{"compound": "CrMn2Ni3P3", "space_group": "Amm2", "system": "under biaxial strain of -3% in the (010) plane", "method": "PET-OMat-S (machine-learned potential)", "cell volume per atom [Å³/atom]": 11}
{"compound": "MnBi2Te4", "space_group": "R-3m", "system": "+4.5% strain along the [11-20] axis, no transverse cell relaxation", "method": "PBE+D3(BJ)", "remark": "not the ground state", "⟨d_NN⟩ [Å]": 2.955, "minimum first-shell distance around Mn [Å]": 2.857, "distance from Mn to its farthest first-shell neighbor [Å]": 2.966}
{"compound": "Ga7AlP8", "space_group": "P3m1", "method": "revPBE", "cell volume per atom [Å³/atom]": 22}
{"compound": "Mg3SnSi2N6", "space_group": "P31m", "system": "under biaxial strain of +2% in the (11-20) plane", "method": "PBE", "cell volume per atom [Å³/atom]": 12}
{"compound": "AgCrSe2", "space_group": "R3m", "system": "-0.5% biaxial strain in the (0001) plane", "method": "PBE", "remark": "without LO-TO splitting", "highest phonon wavenumber at q = 0 (without LO–TO splitting) [cm^-1]": 267, "observed": "unstrained AgCrSe2 (R3m): highest zone-centre phonon 263.7 cm⁻¹ (single crystal, in the basal plane, 14 K, infrared reflectivity)"}
{"compound": "IrNi2Si6", "space_group": "Immm", "method": "PBE", "E_form [eV/atom]": -0.4}
{"compound": "GeTiO4", "space_group": "Pmmm", "method": "MACE-MPA-0 (machine-learned potential)", "cell volume per atom [Å³/atom]": 10}
{"compound": "CoO", "space_group": "P42/mmc", "method": "PBEsol", "cell volume per atom [Å³/atom]": 9, "observed": "CoO (Fm-3m): volume 9.68 Å³/atom (diffraction)"}
{"compound": "FePd3Cu3Al", "space_group": "P-4m2", "system": "(001) plane strained biaxially by +2.4%, remaining dimensions unchanged", "method": "PBEsol", "remark": "doubtful", "strain energy [meV per atom]": 16.46}
{"compound": "SnGe", "space_group": "P63mc", "system": "-1.2% biaxial strain in the (11-20) plane", "method": "PBE", "cell volume per atom [Å³/atom]": 29}
{"compound": "15R-SiC", "space_group": "R3m", "system": "ε_[0001] = +1%, uniaxial", "method": "PBEsol", "direction-averaged hole mass m_h (harmonic mean) [m_e]": 0.694, "strain energy [meV per atom]": 1.720, "stress along the uniaxial loading direction (positive for tension) [GPa]": 5.316, "observed": "unstrained SiC (α, P63mc): hole mass 1 m_e (weighted average)"}
{"compound": "KNO2", "space_group": "Imm2", "method": "PBEsol+D3", "E_form [eV/atom]": -1.2, "observed": "KNO2 (phase not stated): formation enthalpy -370.2 kJ/mol (298 K)"}
{"compound": "W2CuAl5", "space_group": "P4/mmm", "method": "PBE", "cell volume per atom [Å³/atom]": 15}
{"compound": "Ti2Ru2AsP", "space_group": "P-6", "method": "LDA", "average DOS within approximately ±0.4 eV of the Fermi level [states/eV per atom]": 0.675}
{"compound": "Li5TaO5", "space_group": "C2/m", "system": "+1.6% uniaxial strain along [100], other dimensions held", "method": "PBE", "remark": "doubtful", "direction-averaged hole mass m_h (harmonic mean) [m_e]": 1.847}
{"compound": "AgAu2Sn", "space_group": "Pmm2", "system": "using the AgCu2Sn cell parameters", "method": "LDA", "average DOS within approximately ±0.2 eV of the Fermi level [states/eV per atom]": 0.244}
{"compound": "TiSe2", "system": "atomically thin sheet, using the TiS2 cell parameters", "method": "LDA", "WF [eV]": 5.7}
{"compound": "Al2B3N4P", "space_group": "Imm2", "system": "+2.25% shear, axes [001] and [100]", "method": "PBE", "⟨d_NN⟩ [Å]": 1.748, "minimum first-shell distance around B [Å]": 1.657, "distance from B to its farthest first-shell neighbor [Å]": 1.905}
{"compound": "Fe3Co2Ni", "space_group": "P4/mmm", "method": "PET-OMat-S (machine-learned potential)", "remark": "without LO-TO splitting", "highest phonon wavenumber at q = 0 (without LO–TO splitting) [cm^-1]": 247}
{"compound": "Zn2SeO", "space_group": "P3m1", "method": "MACE-MPA-0 (machine-learned potential)", "bulk modulus B_0 [GPa]": 71}
{"compound": "Mg3ZnO4", "space_group": "R-3m", "system": "ε_[11-20] = +1%, uniaxial", "method": "PBE", "length of lattice vector c [Å]": 29.52, "calculated density [g/cm3]": 4.280, "⟨d_NN⟩ [Å]": 2.121, "minimum first-shell distance around Zn [Å]": 2.146, "distance from Zn to its farthest first-shell neighbor [Å]": 2.177, "average strain perpendicular to the loading direction [%]": -0.218}
{"compound": "VHfCN", "space_group": "P4/mmm", "method": "revPBE", "average DOS within approximately ±0.2 eV of the Fermi level [states/eV per atom]": 0.624, "Fermi velocity averaged over the Fermi surface [10⁵ m/s]": 4.347, "DOS spin polarization near E_F [%]": 10.33}
{"compound": "HfTiV2O8", "space_group": "C222", "system": "using the HfTiZr2O8 cell parameters", "method": "vdW-DF-cx", "total magnetic moment per atom [μ_B/atom]": 0.2}
{"compound": "CuGaS2", "space_group": "P63/mmc", "method": "LDA", "single-crystal elastic constant C13 [GPa]": 51.81, "single-crystal elastic constant C33 [GPa]": 316.0, "single-crystal elastic constant C44 [GPa]": 4.01, "Hill-averaged Poisson ratio": 0.382}
{"compound": "Ta3Sn", "space_group": "Pm-3m", "method": "WC", "remark": "doubtful", "Fermi velocity averaged over the Fermi surface [10⁵ m/s]": 3.094}
{"compound": "NbWCo6", "space_group": "P-6m2", "system": "without spin polarization", "method": "PBE", "a [Å]": 5.128, "length of lattice vector c [Å]": 4.112, "calculated density [g/cm3]": 11.18, "⟨d_NN⟩ [Å]": 2.484}
{"compound": "WMoSe4", "system": "atomically thin sheet, using the WMoS4 cell parameters", "method": "r²SCAN", "electron affinity χ [eV]": 3.7}
{"compound": "4H-SrMnO3", "space_group": "P63/mmc", "method": "PBEsol", "remark": "not the ground state", "calculated density [g/cm3]": 5.486, "⟨d_NN⟩ [Å]": 2.048, "a [Å]": 5.423, "length of lattice vector c [Å]": 9.060, "minimum distance from Mn to any other atom [Å]": 1.873, "observed": "a = 5.451, c = 9.085 Å (4-layer polytype, powder X-ray diffraction)"}
{"compound": "GaY2N3", "space_group": "P3m1", "method": "r²SCAN", "direction-averaged hole mass m_h (harmonic mean) [m_e]": 2.358}
{"compound": "bcc Fe", "space_group": "Im-3m", "method": "SevenNet-l3i5 (machine-learned potential)", "G_H [GPa]": 56.68, "aggregate Young's modulus Y (VRH) [GPa]": 143.7, "single-crystal elastic constant C11 [GPa]": 134.7, "single-crystal elastic constant C12 [GPa]": 87.32, "single-crystal elastic constant C44 [GPa]": 100.3, "Hill-averaged Poisson ratio": 0.268, "observed": "shear modulus 82 GPa (α bcc), Young's modulus 197 GPa (298 K), C11 233 GPa (α, single crystal), C12 135 GPa (bcc), C44 116 GPa (α, 298 K), Poisson's ratio 0.291 (treated as isotropic solid)"}
{"compound": "SiO2", "space_group": "Imma", "method": "non-SCC DFTB (tight binding)", "lowest optical phonon frequency at Γ (imaginary shown as negative) [cm^-1]": -80.60}
{"compound": "TaNbO5", "space_group": "C2/m", "system": "ε_[010] = +2%, uniaxial", "method": "PBE", "cell volume per atom [Å³/atom]": 14}